Calculated properties

PbAg<sub>2</sub>C<sub>2</sub>O<sub>6</sub> in P-3 by SCAN → calculated band gap E<sub>g</sub> 3.13 eV
PbTe (lead telluride) in P6<sub>3</sub>/mmc, from an initial WZ structure by DFT-PBEsol → atomic volume 41.5 Å³ per atom; vs lab value: PbTe (Fm-3m): volume = 33.73 Å³/atom (diffraction)
Ta4Ir5P5 in I-4 by DFT-PBEsol → calculated min. direct gap 0.918 eV
barium lead zirconium oxide (Ba<sub>2</sub>PbZr<sub>3</sub>O<sub>9</sub>) in C2 by DFT (r2SCAN) → calculated band gap E<sub>g</sub> 3.90 eV
Y<sub>4</sub>PSb<sub>3</sub> in Cmmm by MACE-MPA-0 (machine-learned potential) → G<sub>H</sub> 40.18 GPa, E<sub>Hill</sub> 99.22 GPa, Poisson's ratio (Voigt–Reuss–Hill average) 0.235, longitudinal wave speed c<sub>L</sub> in a polycrystal 4.572 km s⁻¹, transverse acoustic velocity v<sub>T</sub> in polycrystalline form 2.692 km s⁻¹, elastic-constant Debye temperature T<sub>D</sub> 292.0 K
Cd3HgSeS3 in Imm2 by DFT-PBEsol → calculated band gap E<sub>g</sub> 0.34 eV
CuCo2Sn2 in Pmma, +1.6% biaxial strain in the (100) plane, other dimensions held by DFT-PBEsol → magnetic moment per atom 0.12 μB per atom
SrC<sub>2</sub> (strontium carbide) in C2/m by DFT (r2SCAN) → average electron effective mass 0.53 m_0
Au<sub>2</sub>ZnGeSe<sub>4</sub> in Pmn2<sub>1</sub> by PET-OMAD-S (machine-learned potential) → heat of formation -0.18 eV atom⁻¹
C<sub>6</sub>H<sub>10</sub>S<sub>2</sub> in P2<sub>1</sub>/c, under biaxial strain of -0.75% in the (001) plane by HISS → calculated band gap E<sub>g</sub> 5.27 eV
hexagonal WC in P-6m2, -1.5% biaxial strain in the (11-20) plane by DFT (LDA) → atomic volume 9.9 Å³ per atom; vs lab value: unstrained WC (P-6m2): volume = 10.38 Å³/atom (diffraction)
PbCu2SiTe4 in I222 by PET-OMat-S (machine-learned potential) (remark: without LO-TO splitting) → highest Γ-point phonon frequency 336 cm^-1
C<sub>5</sub>H<sub>10</sub>CdN<sub>4</sub>O<sub>4</sub>S<sub>2</sub> in P2<sub>1</sub>2<sub>1</sub>2<sub>1</sub>, P = 6 GPa by PBEsol+D3(BJ) → calculated band gap E<sub>g</sub> 3.34 eV
Pb<sub>4</sub>Si<sub>7</sub>C in P3m1 by DFT-PBEsol → calculated band gap E<sub>g</sub> 0.00 eV
Sc3Sn in Pm-3m by vdW-DF-C09 → atomic volume 22.1 Å³ per atom
Ti<sub>2</sub>Co<sub>4</sub>Al<sub>3</sub> intermetallic in P-3m1 by DFT-PBEsol → incompressibility 177 GPa
C10H10Cl2CdN6O2 in P-1 by rVV10 → atomic volume 10.7 Å³ per atom
Ba2Cu4Sn3Bi in P-4m2, -1% biaxial strain in the (100) plane by hybrid DFT (HSE06) → strain energy per atom 1.630 meV/atom, direction-averaged in-plane stress σ<sub>ip</sub> (positive for tension) -1.038 GPa
Mn<sub>2</sub>GeSe<sub>4</sub> in I-42m by MVS → largest on-site spin moment 4.240 μB
titanium tantalum carbide (Ti<sub>4</sub>TaC<sub>5</sub>) in I4/m, P = 10 GPa by DFT (r2SCAN) → cell parameter a 6.812 Å, c-axis lattice parameter 4.312 Å, calculated density 7.179 g/cm^3, mean NN distance 2.138 Å, smallest first-neighbour distance of titanium 2.133 Å, largest Ti–ligand distance in the first coordination shell 2.164 Å
FeCoPtPd intermetallic in Pmmm, cell parameters taken from FeCoPtNi by rMS-RPBEl → electronic density of states near the Fermi level (within about 0.2 eV) 0.414 states/eV per atom, average Fermi velocity 5.503 10⁵ m/s, spin polarization near the Fermi level -19.86 %, largest on-site spin moment 3.034 μB
C<sub>12</sub>H<sub>10</sub>As<sub>2</sub>Te<sub>2</sub> in P1 by r2SCAN+D3(BJ) → atomic volume 13.6 Å³ per atom
β-PbO in Pbcm, +2% uniaxial strain along [010] by DFT (r2SCAN) → onset of the high-absorption region (α ≥ 10/μm) 2.982 eV, reflectivity at 589 nm 21.50 %, refractive index at 589 nm 2.729, k (589 nm) 0.000, refractive index at 193 nm 1.908, k (193 nm) 1.564; vs lab value: unstrained PbO (Pbcm): refractive index = 2.61 (mineral optics)
Mo<sub>3</sub>Rh<sub>4</sub>Co intermetallic in Cmm2 by MACE-MPA-0 (machine-learned potential) → atomic volume 14.4 Å³ per atom